First-principles data

Crystal & Symmetry & Theory & Volume [Å³/atom] & experiment \\
\hline
lead hafnate & R-3 & r²SCAN+rVV10 & 16.4 & PbHfO3 (Pbam): volume 14.12 Å³/atom (diffraction) \\
GeSiTe3 & P2_1/c & r²SCAN+rVV10 & 32.8 & - \\
Cs3SrCu4S8O32 & P1 & r²SCAN+U & 14.4 & - \\
Ta2Ca4O9 & P-3c1 & HSE06 & 13.5 & - \\